Simulation summary

Calculations on UAg2 (Cmcm) with PBEsol yield an average volume per atom of 20.9 Å3/atom. With PET-MAD-S 1.6 (machine-learned potential), we obtain for orthorhombic Hg₂MgTe₆Zn₃ (Pmm2, No. 25) (pressurized to 2 GPa) an average volume per atom of 30.2 Å3/atom. With rVV10, we obtain for MgMoO4 (C2/c) an average volume per atom of 12.1 Å3/atom. When MgMoO4 (C2/m) is measured, the volume is 13.23 Å³/atom (293 K, diffraction). Calculations on monoclinic Br₃In₂Na (C2/m, No. 12) (ordered, space group C2, 50% unlike pairs) with r2SCAN yield an average volume per atom of 32.8 Å3/atom. Calculations on orthorhombic CN (Pnnm, No. 58) (pressurized to 4 GPa) with PBEsol yield an average volume per atom of 6.1 Å3/atom. With MACE-MPA-0 (machine-learned potential), we obtain for monoclinic As₃SiZn₂ (Cm, No. 8) an average volume per atom of 22.7 Å3/atom. With PBEsol, we obtain for tetragonal AlCo₂Ni (P4/mmm, No. 123) an average volume per atom of 11.0 Å3/atom. Calculations on triclinic AlPSe₂Te₂ (P1, No. 1) with r2SCAN yield an average volume per atom of 30.6 Å3/atom. With MEAM (force field), we obtain for tetragonal Co₇Fe (P4/mmm, No. 123) an average volume per atom of 11.2 Å3/atom. Calculations on tetragonal Ca₃Mo₂O₇ (I4/mmm, No. 139) with CHGNet 0.3.0 (machine-learned potential) yield an average volume per atom of 13.5 Å3/atom. With optB88-vdW, we obtain for rhombohedral Au₃SSe₃V (R3m, No. 160) an average volume per atom of 26.7 Å3/atom. Calculations on tetragonal Hf₆O₂TiZr (P4/mmm, No. 123) with PBEsol yield an average volume per atom of 17.4 Å3/atom. Calculations on tetragonal Ba₃Hf₂O₉Sn (P4/mmm, No. 123) (pressurized to 1.5 GPa) with PBEsol yield an average volume per atom of 14.1 Å3/atom. With HSE06, we obtain for triclinic SnTe₄Y₂ (P1, No. 1) (chemically ordered, Cm) an average volume per atom of 35.1 Å3/atom. Calculations on tetragonal N₃Nb₄ with PET-MAD-S 1.6 (machine-learned potential) yield an average volume per atom of 12.0 Å3/atom. With LAK, we obtain for monoclinic O₅SeSn (C2/c, No. 15) an average volume per atom of 14.4 Å3/atom.